zircon-type yttrium chromate(V) by PBE+U => cell volume per atom 13.5 Å^3/atom [observed: volume 13.17 Å³/atom (diffraction)]
cesium gadolinium mercury selenide CsGdHgSe$_3$ [Cmcm] by HSE06, corrected for spin-orbit coupling => E$_f$ -1.42 eV per atom
Na3As-type sodium antimonide by vdW-DF-cx => E$_f$ -0.44 eV per atom [observed: formation enthalpy -197.6 kJ/mol]
iridium (Ir) by optB86b-vdW => bulk modulus B 368 GPa [observed: bulk modulus 355 GPa]
wolframite InTaO4 [P2/c] by PBE => bulk modulus B 168 GPa [observed: bulk modulus 179 GPa (wolframite)]
cubic ruthenium diselenide, on the r2SCAN structure by DD-RSH-CAM with spin-orbit coupling => theoretical electronic band gap 1.16 eV [observed: band gap 0.9 eV]
spinel Tm$_2$CdS$_4$, on the r2SCAN structure by G0W0@HSE06 (remark: 4f levels left out) => theoretical electronic band gap 2.99 eV [observed: band gap 2.4 eV (spinel)]
iron aluminum silicide Fe$_3$Al$_2$Si$_4$ [Cmcm] by r²SCAN+D4 => spin magnetic moment μ$_S$ on the iron atom 0.00 μ_B
tetragonal thallium indium ditelluride by revPBE => cell volume per atom 36.9 Å^3/atom [observed: volume 32.28 Å³/atom (diffraction)]
rhombohedral cesium germanium chloride, on the r2SCAN+rVV10 structure by PBEsol-1/2 => theoretical electronic band gap 2.84 eV
copper metaborate CuB2O4 by r²SCAN+D4 => a 11.461 Å, lattice constant c 5.611 Å [observed: a = 11.497, c = 5.629 Å (single crystal, 298 K, single-crystal X-ray diffraction)]
theta-copper dialuminide [I4/mcm] by vdW-DF3-opt2 => bulk modulus B 100 GPa [observed: bulk modulus 117 GPa (powder, equation of state fit)]
cubic barium zirconate [Pm$\bar{3}$m] by r²SCAN+rVV10 => ε(0) 49.9 [observed: static permittivity 43 (cubic perovskite)]
monoclinic zinc diarsenide by B3LYP => a 9.478 Å, lattice parameter b 7.857 Å, lattice constant c 8.204 Å, angle β between lattice vectors a and c 102.52 ° [observed: a = 9.287, b = 7.691, c = 8.01 Å (X-ray diffraction, on the paper's own axes)]
stannite copper cobalt tin sulfide by rVV10 => a 5.448 Å, lattice constant c 10.777 Å [observed: a = 5.396, c = 10.789 Å (X-ray powder diffraction)]
CuSiO$_3$·H$_2$O [R$\bar{3}$] by optB88-vdW => elastic stiffness coefficient c$_{33}$ 158 GPa, elastic stiffness coefficient c$_{44}$ 39.0 GPa, elastic stiffness coefficient c$_{66}$ 38.5 GPa